Computed values

We ran PBEsol on a WTa(100) slab (Cmmm) (4.8 Å thick layer) and found that its work function is 3.85 eV.
We ran PBEsol on a (110) thin film of tungsten disilicide (about 9 Å thick, with tantalum in place of the outermost tungsten) and found that its work function is 3.94 eV.
When the (001) surface of B20 CoSi (P213) (4.4 Å film) is calculated with PBEsol, the work function is 4.70 eV. In the lab, CoSi (P213) shows a work function of 4.87 eV (polycrystal).
When a PtHfSi(001) slab (Pnma) (15.0 Å thick layer) is calculated with r2SCAN+D3(BJ)-ATM, the work function is 4.20 eV.
We ran PBEsol on a CrB-type scandium monosilicide(001) slab (10.9 Å thick layer) and found that its work function is 3.75 eV.
We ran PBE on a (100) thin film of CdAgLi2 (roughly 11 Å in thickness, a {110} face of the cubic parent, outermost silver substituted with gold) and found that its work function is 3.45 eV.
When a 6R-calcium disilicide(11-20) slab (7.7 Å thick layer) is calculated with PBEsol, the work function is 3.57 eV.
We ran PBEsol on the (110) surface plane of vacancy-ordered double perovskite cesium hexachlorotungstate(IV) (Fm-3m) (10.7 Å thick layer) and found that its work function is 4.22 eV.
We ran PBEsol on a Sn4Pd(001) slab (Ccce) (9.6 Å thick layer) and found that its work function is 4.44 eV.
We ran r2SCAN on a Nb2Ta2CN3(11-20) slab (P3m1) (6.0 Å thick layer) and found that its work function is 4.31 eV.
When a 1T-lithium titanium disulfide(10-10) slab (P-3m1) (11.7 Å thick layer) is calculated with PBEsol, the work function is 4.60 eV.
We ran r2SCAN+rVV10+SOC on a Sn2CuAu(10-10) slab (P-3m1) (11.0 Å thick layer) and found that its work function is 4.55 eV.
We ran rVV10 on a sheet of rhombohedral graphite (C) (R-3m) (4 layers) (remark: doubtful) and found that its work function is 4.33 eV. In experiments on C (graphene monolayer, P63/mmc), the work function is 4.4 eV (monolayer, UPS).
We ran PBE+D3 on a 2D sheet of InSbTe3 (R3m) (3 monolayers) (remark: doubtful) and found that its work function is 4.50 eV.
We ran PBE on an ε-iron(10-10) slab (4.3 Å thick layer) (remark: doubtful) and found that its work function is 4.88 eV. As measured, Fe (bcc, Im-3m) has a work function of 4.7 eV (photoelectric).
When a fluorite-type nickel disilicide(111) slab (6.3 Å thick layer) is calculated with r2SCAN, the work function is 4.63 eV. In the lab, NiSi2 (Fm-3m) shows a work function of 5.03 eV.
When a 2D sheet of hafnium ditelluride (P-3m1) (5 monolayers) is calculated with LDA, the work function is 5.02 eV.
When a D03 AlCu3(110) slab (4.1 Å thick layer) is calculated with r2SCAN, the work function is 4.71 eV.
When a 2D sheet of O1-cobalt dioxide (1-layer slab) is calculated with PBE+D3(BJ), the work function is 7.64 eV.
We ran PBEsol on a marcasite-type ruthenium diarsenide(100) slab (8.1 Å thick layer) and found that its work function is 4.82 eV.
When a (010) film of PtAuSn8 (about 12 Å thick (on the ordered crystal's own axes), with Ga for the outermost Sn) is calculated with PBE, the work function is 3.87 eV.
When the (110) surface of CrSi2 (I4/mmm) (8.7 Å film) is calculated with r2SCAN (remark: doubtful), the work function is 4.26 eV. Measurements on CrSi2 (P6222) find a work function of 3.78 eV.
We ran RPBE on a ZrBaO2(11-20) slab (R3m) (3.7 Å thick layer) and found that its work function is 2.05 eV.
When the (100) surface of BaSi (Cmcm) (4.9 Å film) is calculated with PBEsol, the work function is 2.28 eV.
When the (100) surface of HfVO4 (Cmmm) (9.8 Å film) is calculated with LDA, the work function is 6.42 eV.
We ran PBEsol on a TiHfGe2Si2(110) slab (F222) (4.3 Å thick layer) and found that its work function is 4.48 eV.
When the (110) surface of HgLi3 (Fm-3m) (4.6 Å film) is calculated with PBE, the work function is 3.08 eV.
When a Ni2Fe3(100) slab (C2/m) (5.7 Å thick layer) is calculated with PBEsol, the work function is 4.71 eV.
We ran PBE on a neutral vacant scandium site in a sheet of Sc2SeTe2 (supercell size: 35 atoms) and found that its work function is 5.67 eV.
We ran LDA on an iron monoboride(001) slab (Cmcm) (5.9 Å thick layer) and found that its work function is 5.33 eV. When FeB (Pnma) is measured, the work function is 3.6 eV.
We ran PW91 on a rutile osmium dioxide(001) slab (6.4 Å thick layer) and found that its work function is 3.95 eV.
When the (010) surface of HfTiGe2 (Amm2) (3.8 Å film) is calculated with PBE, the work function is 4.13 eV.